Calculated properties

MACE-MPA-0 (machine-learned potential) run on Ni3Al5 in C2/m finished: B0 = 131 GPa
PBE+D4 run on BiSbO4 in Cmmm, (010) surface, 11.2 Å film (remark: doubtful: it includes the strain energy of another functional's geometry) finished: surface formation energy = 0.62 J/m^2
PBE+D3(BJ) run on TiSnS3Se in P3m1, #156 finished: cell parameter a = 3.555 angstrom, unit-cell edge length c = 11.66 angstrom
PBE run on HfTiN2 in P-6m2, (11-20) surface, 6.1 Å film finished: calculated band gap = 0.00 eV
r2SCAN run on YScInN3 in P3m1, (11-20) surface, 8.3 Å film (remark: doubtful: it includes the strain energy of another functional's geometry) finished: surface formation energy = 2.29 J/m^2
PBE+D3(BJ) run on MoVS2Se2 in P3m1, #156, Va_{Se}[0] (next to 3 Mo), 24-atom cell finished: average displacement of first-nearest-neighbor atoms away from the defect site = -0.047 angstrom, maximum change in position of a host atom = 0.050 angstrom
rev-vdW-DF2 run on BN in Fmm2, #42, sheet, 2 layers finished: ionization energy = 5.92 eV
PET-OMat-S+D3(BJ) (machine-learned potential) run on HgTe in F-43m, (110) surface, 4.6 Å film finished: surface formation energy = 0.23 J/m^2
PBEsol run on SbP, sheet, under +4.5% of biaxial strain in its plane (remark: doubtful) finished: conduction band minimum below the vacuum level = 4.28 eV
LDA run on NaBi, (110) film, about 14 Å thick ({100} on the underlying cubic axes), with K for the outermost Na finished: work function φ = 2.34 eV
LDA run on rhombohedral Sb2Te3 in R-3m, #166, Bi_{Te} (3-fold site), 1 in 21 (remark: doubtful: it includes the strain energy of another functional's geometry) finished: substitution energy E_sub = 0.34 eV
PET-OMat-S (machine-learned potential) run on rock-salt PbTe (0 0 1) surface, 9.6 Å film finished: surface formation energy = 0.17 J/m^2
PBEsol run on CaO, (001) film, about 14 Å thick, with Sr for the outermost Ca finished: ionization energy = 2.99 eV
PBEsol run on CoPdAs (0 1 0) surface in Pnma, #62, 7.4 Å film finished: DOS within ~0.2 eV of EF = 0.735 states/eV per atom
WC run on BeTa3Ga in Cmmm, #65 finished: calculated band gap = 0.00 eV
PBE run on AgCuO2 (0 1 0) surface in C2/m, #12, 8.5 Å film finished: work function φ = 4.50 eV
AM05 run on ilmenite-type LiTaO3 in R-3 finished: atomic volume = 11.3 Å^3/atom [experiment: LiTaO3 (R3c): volume = 10.57 Å³/atom (293 K, diffraction)]
PBE run on Pt2GeSi in Pmn21, Ga substituting for Ge, 1 in 8 (remark: doubtful: it includes the strain energy of another functional's geometry) finished: substitution energy E_sub = -0.70 eV
PBEsol run on TiNbRu2 (1 1 0) surface in P4/mmm, #123, 6.5 Å film finished: work function φ = 4.62 eV
r2SCAN run on MgScAlO4 (11-20) surface in R3m, #160, 4.9 Å film finished: calculated band gap = 3.98 eV
PBE run on PbGe in P3m1, #156, Sb_{Pb} (site 1 of 3), 1 in 12 (remark: doubtful: it includes the strain energy of another functional's geometry) finished: substitution energy E_sub = 0.42 eV
optB86b-vdW run on Ge7C in P-3m1, #164, B_{C}, 16.7% B finished: DOS within ~0.4 eV of EF = 0.117 states/eV per atom
LAK run on Ge3Hf2SiN8 in C2, #5 (remark: doubtful: it includes the strain energy of another functional's geometry) finished: energy of mixing ΔE_mix (reference states: Ge3Si3N8 and Ge3Hf3N8, both in space group C2) = 35.30 meV atom⁻¹
PBE+D3 run on CuInP2Se6 in P-31c, #163, sheet, 2 layers finished: calculated band gap = 0.81 eV
MACE-MPA-0 (machine-learned potential) run on SrIn2P2 in P6_3/mmc, #194, La_{Sr}, 1 in 6 finished: substitution energy E_sub = -0.40 eV
PBE run on CaEu (11-20) surface in P-6m2, #187, 5.8 Å film finished: maximum local spin moment = 7.163 μ_B
PBE run on Hg2AsI in R3m, #160 finished: cell parameter a = 4.602 angstrom, unit-cell edge length c = 23.91 angstrom
PBEsol run on KNaIn2Te4 in I422, #97 finished: electron band mass = 0.23 m0
PBE run on PdSe2 (1 1 1) surface in Pa-3, #205, 3.7 Å film finished: average nearest-neighbour interatomic distance = 2.430 angstrom, slab thickness d between the centres of the outermost atoms = 2.190 angstrom, minimum nearest-neighbour distance = 2.378 angstrom
PBE run on ordered Cd0.2Zn0.8Se (11-20) surface in R3m, #160, 6.2 Å film finished: conduction band minimum below the vacuum level = 3.94 eV
HSE03 run on Hg4TiGeSe8 in C2, #5 finished: calculated largest Eg near the Fermi energy = 1.347 eV, calculated E_gap (HOMO-LUMO) = 1.347 eV
rev-vdW-DF2 run on Ge2Sc2Se5 in P-3m1, sheet, 2 layers finished: conduction band minimum below the vacuum level = 5.10 eV